1. WGeSi [P4/nmm, tetragonal]: PET-OMat-S (machine-learned potential) C44 136.1 GPa, polycrystalline Poisson's ratio ν (Hill average) 0.206, polycrystalline longitudinal sound velocity 5.683 km s⁻¹, transverse elastic wave velocity in the polycrystal 3.457 km s⁻¹, elastic-constant Debye temperature TD 465.6 K
2. TiNbN [P3m1]: PET-OMat-S (machine-learned potential) C44 62.54 GPa, polycrystalline Poisson's ratio ν (Hill average) 0.321, polycrystalline longitudinal sound velocity 6.961 km s⁻¹, transverse elastic wave velocity in the polycrystal 3.578 km s⁻¹, elastic-constant Debye temperature TD 505.1 K
3. scheelite-type barium molybdate(VI) [I4_1/a, tetragonal]: PBEsol C44 27.90 GPa, polycrystalline Poisson's ratio ν (Hill average) 0.325, polycrystalline longitudinal sound velocity 4.390 km s⁻¹, transverse elastic wave velocity in the polycrystal 2.237 km s⁻¹, elastic-constant Debye temperature TD 294.1 K; vs experiment: Debye temperature = 295 K (calorimetric, relaxation calorimetry at very low temperatures)
4. NbP (niobium monophosphide) [I4_1md, tetragonal], pressure: 12 GPa: PET-OMAD-S (machine-learned potential) C44 103.3 GPa, polycrystalline Poisson's ratio ν (Hill average) 0.296, polycrystalline longitudinal sound velocity 7.320 km s⁻¹, transverse elastic wave velocity in the polycrystal 3.937 km s⁻¹, elastic-constant Debye temperature TD 534.6 K; vs experiment: NbP (tetragonal non-centrosymmetric, I41md) at ambient pressure: C44 = 109 GPa (single crystal, 77 K, ultrasound pulse-echo)
5. chalcopyrite silver aluminium diselenide: PET-OMAD-S (machine-learned potential) C44 13.26 GPa, polycrystalline Poisson's ratio ν (Hill average) 0.392, polycrystalline longitudinal sound velocity 3.922 km s⁻¹, transverse elastic wave velocity in the polycrystal 1.656 km s⁻¹, elastic-constant Debye temperature TD 193.1 K
6. ordered Sc0.25Ga0.25Al0.5N [P4mm, tetragonal]: PET-MAD-S 1.6 (machine-learned potential) C44 210.4 GPa, polycrystalline Poisson's ratio ν (Hill average) 0.202, polycrystalline longitudinal sound velocity 9.623 km s⁻¹, transverse elastic wave velocity in the polycrystal 5.878 km s⁻¹, elastic-constant Debye temperature TD 916.4 K
7. alpha-calcium metal: PBEsol C44 13.64 GPa, polycrystalline Poisson's ratio ν (Hill average) 0.306, polycrystalline longitudinal sound velocity 4.180 km s⁻¹, transverse elastic wave velocity in the polycrystal 2.210 km s⁻¹, elastic-constant Debye temperature TD 214.0 K; vs experiment: C44 = 14 GPa (single crystal), Poisson's ratio = 0.31 (polycrystal, 295 K), longitudinal speed of sound = 4.39 km/s, transverse speed of sound = 2210 m/s, or 2.21 km/s (fcc (A1), 348 K), Debye temperature = 230 K (fcc, low-temperature value)
8. HfZrCAs [P4/mmm, tetragonal]: SevenNet-0 (machine-learned potential) C44 60.57 GPa, polycrystalline Poisson's ratio ν (Hill average) 0.260, polycrystalline longitudinal sound velocity 5.346 km s⁻¹, transverse elastic wave velocity in the polycrystal 3.046 km s⁻¹, elastic-constant Debye temperature TD 396.8 K
9. B11 TiCu: PET-OMAD-S (machine-learned potential) C44 93.96 GPa, polycrystalline Poisson's ratio ν (Hill average) 0.298, polycrystalline longitudinal sound velocity 5.677 km s⁻¹, transverse elastic wave velocity in the polycrystal 3.045 km s⁻¹, elastic-constant Debye temperature TD 421.9 K; vs experiment: Cu0.5Ti0.5 (alloy, amorphous): Debye temperature = 326 K (calorimetric, melt-spun ribbon, from low-temperature T^3 term, pulse calorimetry); TiCu (amorphous): Poisson's ratio = 0.36 (293 K)
10. delta′-LiAl3 [Pm-3m]: r2SCAN C44 45.71 GPa, unscreened plasma energy averaged over polarisation directions 8.794 eV, product of resistivity and electron mean free path, averaged over directions 8.253 10⁻¹⁶ Ω m², polycrystalline Poisson's ratio ν (Hill average) 0.222, polycrystalline longitudinal sound velocity 7.638 km s⁻¹, transverse elastic wave velocity in the polycrystal 4.568 km s⁻¹
11. AgAl [I4_1/amd, tetragonal]: PET-OMAD-S (machine-learned potential) C44 13.53 GPa, polycrystalline Poisson's ratio ν (Hill average) 0.403, polycrystalline longitudinal sound velocity 4.261 km s⁻¹, transverse elastic wave velocity in the polycrystal 1.715 km s⁻¹, elastic-constant Debye temperature TD 228.9 K
12. B2 CuPd [Pm-3m]: r2SCAN C44 98.95 GPa, unscreened plasma energy averaged over polarisation directions 5.991 eV, product of resistivity and electron mean free path, averaged over directions 9.662 10⁻¹⁶ Ω m², polycrystalline Poisson's ratio ν (Hill average) 0.367
13. rock-salt tantalum(IV) carbide [Fm-3m, cubic], pressure: 5 GPa: LDA C44 189.4 GPa, polycrystalline Poisson's ratio ν (Hill average) 0.236, polycrystalline longitudinal sound velocity 6.860 km s⁻¹, transverse elastic wave velocity in the polycrystal 4.035 km s⁻¹, elastic-constant Debye temperature TD 604.5 K; vs experiment: TaC (B1, Fm-3m) at ambient pressure: C44 = 190 GPa (single crystal, neutron data); TaC (Fm-3m) at ambient pressure: Poisson's ratio = 0.24 (298 K); TaC (NaCl type, Fm-3m) at ambient pressure: Debye temperature = 616 K (calorimetric)
14. SrSn2Si2 [P-3m1, trigonal]: PET-OMAD-S (machine-learned potential) C44 37.69 GPa, polycrystalline Poisson's ratio ν (Hill average) 0.254, polycrystalline longitudinal sound velocity 4.038 km s⁻¹, transverse elastic wave velocity in the polycrystal 2.318 km s⁻¹, elastic-constant Debye temperature TD 260.1 K
15. SrAlGeH [P3m1, trigonal]: PET-OMAD-S (machine-learned potential) C44 40.20 GPa, highest zone-center phonon frequency of the computed cell 1212 cm⁻¹, polycrystalline Poisson's ratio ν (Hill average) 0.202, polycrystalline longitudinal sound velocity 4.908 km s⁻¹, transverse elastic wave velocity in the polycrystal 3.001 km s⁻¹, elastic-constant Debye temperature TD 371.4 K
16. Ga2NP [P-4m2, tetragonal]: PBEsol C44 84.25 GPa, polycrystalline Poisson's ratio ν (Hill average) 0.264, HV (empirical estimate) 9.992 GPa, polycrystalline longitudinal sound velocity 6.436 km s⁻¹, transverse elastic wave velocity in the polycrystal 3.645 km s⁻¹, elastic-constant Debye temperature TD 485.3 K